DFT results

At the DFT (PBEsol) level, ZrB12 (Fm-3m) (+2.4% biaxial strain in the (111) plane, other dimensions held) (remark: without LO-TO splitting) shows a top zone-centre optical mode of 1048 1/cm. In experiments on unstrained ZrB12 (Fm-3m), the highest zone-centre phonon is 1090 cm⁻¹ (single crystal, polarised Raman scattering).
According to SevenNet-l3i5 (machine-learned potential), NbLa2SrO6 (R-3, #148) (remark: without LO-TO splitting) has a top zone-centre optical mode of 530 1/cm.
According to MACE-MPA-0 (machine-learned potential), TiFe2Ga (P4/mmm) (remark: without LO-TO splitting) has a top zone-centre optical mode of 269 1/cm.
At the MACE-MPA-0 (machine-learned potential) level, Au5Ag3Nb4 (I4mm, #107) (remark: without LO-TO splitting) shows a top zone-centre optical mode of 195 1/cm.